First-principles data

formula; space group; system; measured; theory; remark; result
LiNCO; R3̄; -; -; HSE06+D3(BJ); -; calculated minimum vertical band gap 6.513 eV
GaAlN₂; P3m1; -; -; HSE06@PBE; -; calculated minimum vertical band gap 4.101 eV
anosovite-type Ta₃N₅; -; +1.5% uniaxial strain parallel to [001]; -; HSE12s; -; calculated minimum vertical band gap 2.524 eV
Yb₂O₂S; P3̄m1; at a pressure of 3 GPa; -; LAK; 4f levels left out; calculated minimum vertical band gap 3.999 eV
Cs2TiF2Br4; C2/m; -; -; HSE06; -; calculated minimum vertical band gap 2.912 eV
Sn₃Ge₄Si₃; Imm2; biaxial ε∥ = -0.75%, (001) plane; -; HSE06; -; "calculated minimum vertical band gap 0.799 eV; E(ε) − E(0) 1.153 meV/atom; average in-plane stress (tensile positive) -0.947 GPa"
BiAuCs₂; Cmcm; -; -; HSE06; -; calculated minimum vertical band gap 1.530 eV
rock salt SrO; Fm3̄m; biaxial ε∥ = +2%, (110) plane; unstrained SrO (NaCl type, Fm-3m): smallest direct gap 5.79 eV (single crystal, 2 K, direct gap at X point); HSE06; -; "calculated minimum vertical band gap 4.861 eV; orientationally averaged effective hole mass (harmonic average) 0.920 m_e; E(ε) − E(0) 8.241 meV/atom; average in-plane stress (tensile positive) 3.774 GPa"
C18H4I4N4S4; P-1; at 2 GPa; -; HSE06+D3; -; "calculated minimum vertical band gap 2.085 eV; orientationally averaged effective hole mass (harmonic average) 2.382 m_e"
W₃MoS₈; Imm2; -1.5% [100] uniaxial strain, lateral dimensions fixed; Mo0.25W0.75S2 (alloy, P63/mmc): band gap 2.27 eV (1 layer, 300 K, scanning tunnelling spectroscopy); GFN1-xTB (tight binding); -; calculated minimum vertical band gap 1.756 eV
Ag3AsS4; Pmn21; +1% biaxial strain in the (100) plane; -; HSE06; -; "calculated minimum vertical band gap 1.673 eV; orientationally averaged effective hole mass (harmonic average) 0.913 m_e; E(ε) − E(0) 1.051 meV/atom; average in-plane stress (tensile positive) 0.763 GPa"
Bi₂Ge₃O₉; P6₃/m; biaxial ε∥ = +0.5%, (0001) plane; -; r2SCAN; -; calculated minimum vertical band gap 3.626 eV
SiO₂; I4₁/amd; -; SiO2 (P42/mnm): optical gap 8.75 eV (single crystal, 290 K, optical absorption threshold); HSE06; -; calculated minimum vertical band gap 7.478 eV
AlGa₇Te₂Se₆; P3m1; +1% uniaxial strain parallel to [11̄00]; -; HSE06+D3(BJ); -; calculated minimum vertical band gap 1.513 eV
RbBrCl₂; R3̄m; biaxial ε∥ = -2%, (0001) plane; -; evGW@r²SCAN; -; calculated minimum vertical band gap 6.472 eV
ZnP2; Pna21; at 5 GPa; ZnP2 (P41212) at ambient pressure: smallest direct gap 2.46 eV (optical spectra); r2SCAN; -; calculated minimum vertical band gap 2.052 eV
AlZnCsP₂; C2/m; -; -; HSE06; -; calculated minimum vertical band gap 2.207 eV
Al₂ScLaO₆; P4/mmm; at a pressure of 9 GPa; -; PBEsol; -; calculated minimum vertical band gap 2.564 eV
Ga₂In₄P₃As₃; P4̄m2; -; -; WC; doubtful: the gap is so narrow that the bands may be crossed or inverted; calculated minimum vertical band gap 0.107 eV
GaAlCs₂C₄O₁₂; P1̄; -; -; DD-r²SCANH; -; calculated minimum vertical band gap 8.406 eV
PbSbAsO₆; P312; with the lattice vectors of BaSbAsO₆; -; HSE06; -; "calculated minimum vertical band gap 4.171 eV; orientationally averaged effective hole mass (harmonic average) 0.640 m_e"
Ag₃Cs₃As₂; R3̄m; -; -; rMGGAC; -; calculated minimum vertical band gap 1.935 eV
PbSr₂B₃P₃O₁₅; C2; -; -; r2SCAN; -; calculated minimum vertical band gap 5.873 eV
MgCu₂GeSe₄; I4̄; -; -; mBJ; -; calculated minimum vertical band gap 0.915 eV